{"compound": "SC16 AlAs", "method": "PBEsol", "hole effective mass (harmonic mean over directions) [m_0]": 0.110, "shear modulus (VRH average) [GPa]": 42.34, "isotropic Young's modulus in the Voigt–Reuss–Hill (VRH) scheme [GPa]": 106.1, "elastic tensor component C11 [GPa]": 124.9, "elastic tensor component C12 [GPa]": 45.05, "expt.": "AlAs (F-43m): shear modulus 42.4 GPa, Young's modulus 116 GPa"}
{"compound": "ordered Cd0.75Zn0.25S", "space_group": "P3m1, no. 156", "system": "biaxially strained by -1.2% in the (0001) plane", "method": "HSE06@PBE", "calculated lowest direct band-gap energy E_dir [eV]": 2.321}
{"compound": "ordered Ge0.75Si0.25", "space_group": "P-6m2, no. 187", "system": "under uniaxial strain of -2% in the [0001] direction", "method": "LDA", "strain energy [meV atom⁻¹]": 4.771, "uniaxial stress (+ tensile, − compressive) [GPa]": -3.627}
{"compound": "C14 ZrMn2", "method": "PBE", "density of states N(E) averaged over approximately E_F ± 0.4 eV [states/eV per atom]": 1.327}
{"compound": "K2HfCl6", "space_group": "Fm-3m, no. 225", "method": "PBEsol", "remark": "without LO-TO splitting", "highest phonon wavenumber at q = 0 (without LO–TO splitting) [1/cm]": 344}
{"compound": "In2GaAlSe6", "space_group": "Cm, no. 8", "method": "PBEsol", "calculated band gap [eV]": 0.93}
{"compound": "Sc2InGaS6", "space_group": "P-6m2, no. 187", "method": "LDA", "remark": "doubtful: the gap is so narrow that the bands may be crossed or inverted", "calculated band gap [eV]": 0.14}
{"compound": "rock-salt NaF", "space_group": "Fm-3m", "method": "GW (G0W0@PBE)", "calculated lowest direct band-gap energy E_dir [eV]": 10.64, "expt.": "band gap 11.6 eV (NaCl structure)"}
{"compound": "SnO", "system": "sheet, +1% biaxial strain in its plane", "method": "LDA", "remark": "without LO-TO splitting", "highest phonon wavenumber at q = 0 (without LO–TO splitting) [1/cm]": 529}
{"compound": "BaCdOSe", "space_group": "Pm, no. 6", "system": "lattice parameters set to BaHgOSe values", "method": "PBE", "remark": "doubtful: the result may have an error that comes from the set-up or the analysis", "mean first-shell distance ⟨R⟩ for the Cd site [Å]": 2.364}
{"compound": "Li2Cu2MoS4", "space_group": "I-42m, no. 121", "method": "PET-OMat-S (machine-learned potential)", "shear modulus (VRH average) [GPa]": 23.13, "isotropic Young's modulus in the Voigt–Reuss–Hill (VRH) scheme [GPa]": 59.72, "elastic tensor component C11 [GPa]": 76.34, "elastic tensor component C12 [GPa]": 32.15, "elastic tensor component C13 [GPa]": 35.36, "elastic tensor component C33 [GPa]": 70.00}
{"compound": "SbGa7PAs7", "space_group": "Cm, no. 8", "method": "MACE-MPA-0 (machine-learned potential)", "formation energy from the elements [eV/atom]": -0.26}
{"compound": "CoFe", "space_group": "Pm-3m, no. 221", "method": "AM05", "elastic tensor component C12 [GPa]": 185.9, "elastic tensor component C44 [GPa]": 153.9, "largest local magnetic moment (spin contribution) [μB]": 2.659, "ν (Hill average)": 0.296, "polycrystalline longitudinal elastic wave velocity v_l [km s⁻¹]": 6.519, "transverse elastic wave velocity in the polycrystal [km s⁻¹]": 3.508, "expt.": "ordered moment 3.05 μB (ordered CsCl type, for Fe, approximate)"}
{"compound": "Cs", "space_group": "Im-3m", "method": "r²SCAN", "elastic tensor component C44 [GPa]": 1.21, "ν (Hill average)": 0.338, "expt.": "C44 1.48 GPa (bcc, single crystal, 78 K), Poisson's ratio 0.295"}
{"compound": "MgTe3", "space_group": "P-421m", "method": "PBE", "hole effective mass (harmonic mean over directions) [m_0]": 0.358, "shear modulus (VRH average) [GPa]": 8.10, "isotropic Young's modulus in the Voigt–Reuss–Hill (VRH) scheme [GPa]": 20.70, "elastic tensor component C11 [GPa]": 57.60, "elastic tensor component C12 [GPa]": 27.06}
{"compound": "Ru5Pt3", "space_group": "P-6m2, no. 187", "system": "biaxially strained by +0.8% in the (0001) plane", "method": "SCAN", "calculated band gap [eV]": 0.00}
{"compound": "cubic perovskite PbSnO3", "method": "PBE+U", "calculated lowest direct band-gap energy E_dir [eV]": 2.064, "expt.": "PbSnO3 (Fd-3m): band gap 2.8 eV (powder, UV-vis diffuse reflectance)"}
{"compound": "HfVSi4", "space_group": "Amm2, no. 38", "method": "PBE", "length of lattice vector a [Å]": 3.605, "lattice constant b [Å]": 3.567, "unit-cell edge length c [Å]": 13.80, "mass per unit volume [g/cm3]": 6.399, "mean NN distance [Å]": 2.521, "minimum first-shell distance around V [Å]": 2.580}
{"compound": "MgSnO2", "space_group": "P4mm, no. 99", "method": "LDA", "remark": "doubtful: it includes the strain energy of another functional's geometry", "formation energy from the elements [eV/atom]": -1.99}
{"compound": "RbLiSr2Cl6", "space_group": "P4/mmm, no. 123", "system": "pressure: 3 GPa", "method": "PW91", "V/N [Å^3/atom]": 31.9}
{"compound": "CaMgCuS3", "space_group": "P-62c, no. 190", "method": "PBE", "mass per unit volume [g/cm3]": 2.918, "mean NN distance [Å]": 2.399, "length of lattice vector a [Å]": 6.351, "unit-cell edge length c [Å]": 7.302}
{"compound": "KCo2Hg9", "space_group": "P6/mmm, no. 191", "system": "under uniaxial strain of +2% in the [1-100] direction, other dimensions fixed", "method": "PBE", "mean NN distance [Å]": 2.888, "minimum first-shell distance around Co [Å]": 2.649, "first-shell Co bond distance (max.) [Å]": 2.960}
{"compound": "MnTa2Fe", "space_group": "P4/mmm", "method": "SevenNet-l3i5 (machine-learned potential)", "incompressibility [GPa]": 222}
{"compound": "Si5GeN8", "space_group": "Cc", "method": "PET-MAD-S 1.6 (machine-learned potential)", "formation energy from the elements [eV/atom]": -1.12}
{"compound": "Pb7Bi4Se13", "space_group": "C2/m", "method": "PBEsol", "electron band mass [m_0]": 0.14}
{"compound": "alpha-Ti", "system": "biaxially strained by +0.8% in the (0001) plane", "method": "PET-MAD-S 1.6 (machine-learned potential)", "V/N [Å^3/atom]": 17.6, "expt.": "unstrained Ti (P63/mmc): volume 17.66 Å³/atom (diffraction)"}
{"compound": "MnFePtAl", "space_group": "F-43m, no. 216", "method": "HSE06", "magnetization M [μB/atom]": 1.60}
{"compound": "InSn3", "space_group": "Fm-3m", "system": "+1.6% uniaxial strain along [111], other dimensions held", "method": "r²SCAN", "remark": "doubtful", "Fermi velocity averaged over the Fermi surface [10⁵ m/s]": 10.84}
{"compound": "NaH", "space_group": "Fm-3m, no. 225", "method": "PET-OMAD-S (machine-learned potential)", "V/N [Å^3/atom]": 13.8, "expt.": "volume 14.53 Å³/atom (diffraction)"}
{"compound": "Si2GeC", "space_group": "Cm, no. 8", "system": "pressure: 4 GPa", "method": "PBE+D3", "density of states N(E) averaged over approximately E_F ± 0.2 eV [states/eV per atom]": 0.135}
{"compound": "NbW3C2N2", "space_group": "Pmm2, no. 25", "system": "biaxially strained by +1% in the (001) plane", "method": "PET-OMat-S (machine-learned potential)", "V/N [Å^3/atom]": 10.8}
{"compound": "Li2PdBr4", "space_group": "P4/mmm", "method": "RPBE", "remark": "doubtful", "hole effective mass (harmonic mean over directions) [m_0]": 2.081}